First-principles data

compound; space group; case; theory; result; lab value
tetragonal strontium europium silicide SrEuSi4; I-4m2; -; r2SCAN; K0 62 GPa; -
trigonal CaBr2·6H2O; P321; -; r²SCAN+D3; ΔEf -1.27 eV per atom; formation enthalpy -597.2 kcal/mol for CaBr2(H2O)6 (298 K)
hexagonal Au2InAl2 intermetallic; P63/mmc; -; r2SCAN; ΔEf -0.39 eV per atom; -
triclinic radium strontium uranium oxide Ra4SrUO8; P-1; -; r2SCAN; ΔEf -3.05 eV per atom; -
Ce2Co15Ga2; R-3m; -; r2SCAN; "volumetric mass density 8.74 g/cm^3; energy relative to the most stable decomposition products 94 meV atom⁻¹; crystal binding energy relative to isolated atoms 4.52 eV per atom; electronic DOS g(EF) 0.71 per eV per atom"; -
orthorhombic SrSeO4 (strontium selenate); Cmcm; -; HSE06; calculated Eg 5.98 eV; -
CdGa2GeAs4; I-42m; -; r²SCAN+rVV10; net magnetic moment μ 0.00 μ_B/atom; -
Co2O2(SO4)·3H2O; Cc; pH: 0; a Pourbaix diagram (r²SCAN+rVV10, with tabulated energies of ions and oxides); "thermodynamic driving force for aqueous decomposition at pH 0 and a potential of 1.23 V 0.13 eV per atom; mole fraction of constituent elements other than O and H leached or evolved as gas at 1.23 V, pH 0 100 %; Pilling–Bedworth ratio for the O-containing solids formed at pH 0 and 1.23 V 0.0"; -
triclinic Cd2B2O5 (cadmium pyroborate); P-1; -; PBE; ΔEf -1.84 eV per atom; -
cubic nickel platinum silicide NiPt6Si; Fm-3m; -; r2SCAN; ΔEf -0.22 eV per atom; -
monoclinic Hf5Sn2Te3Se9; Pm; -; r²SCAN+rVV10; net magnetic moment μ 0.00 μ_B/atom; -
LaCuGe; P63/mmc; -; PBE; average volume per atom 22.2 Å^3/atom; -
double perovskite Pr2CoTiO6; -; -; r²SCAN+U; average volume per atom 12.2 Å^3/atom; -
CrMoI6; Fdd2; -; PBE; average volume per atom 38.0 Å^3/atom; -
cubic LiNbIrGa intermetallic; F-43m; -; PBE; net magnetic moment μ 0.00 μ_B/atom; -
orthorhombic zinc vanadium nitride Zn2VN3; Cmc21; -; r²SCAN+rVV10; net magnetic moment μ 0.00 μ_B/atom; -
RbMnFeF6; Pmmm; -; r²SCAN+rVV10; ΔEf -2.85 eV per atom; -
tetragonal barium lanthanum tantalum oxide Ba2LaTaO6; I4/m; -; HSE06; calculated Eg 5.12 eV; -
perovskite KVF3; Pm-3m; -; r²SCAN linear response; "energy width of the spin-wave dispersion from a linear-response (LR) calculation 34 meV; Weiss constant θ from linear-response Jij -191 K; spin-wave velocity (linear response) 12.3 km s⁻¹"; Curie-Weiss temperature -220 K (cubic perovskite, magnetic susceptibility)
hexagonal manganese nickel germanide Mn3Ni6Ge4; P6/mmm; -; r2SCAN; net magnetic moment μ 0.43 μ_B/atom; -
Li2NpO3; Cmmm; -; r2SCAN; "volumetric mass density 6.61 g/cm^3; energy relative to the most stable decomposition products 47 meV atom⁻¹; crystal binding energy relative to isolated atoms 5.46 eV per atom"; -
trigonal potassium iron oxide K2Fe4O7; P-31m; -; r²SCAN+U+rVV10; "largest atom-resolved magnetic moment 3.98 μ_B; saturation magnetization 0.00 T; FM stabilisation energy against the most favourable competing order -275 meV per magnetic atom"; -
triclinic lithium cobalt fluoride Li2Co3F12; P1; -; r²SCAN+U; "volumetric mass density 3.79 g/cm^3; energy relative to the most stable decomposition products 44 meV atom⁻¹"; -
Ag2GeS3; Cmc21; -; DD-RSH-CAM with spin-orbit coupling; calculated DD-RSH-CAM direct–fundamental gap difference Eg,dir − Eg 0.17 eV; -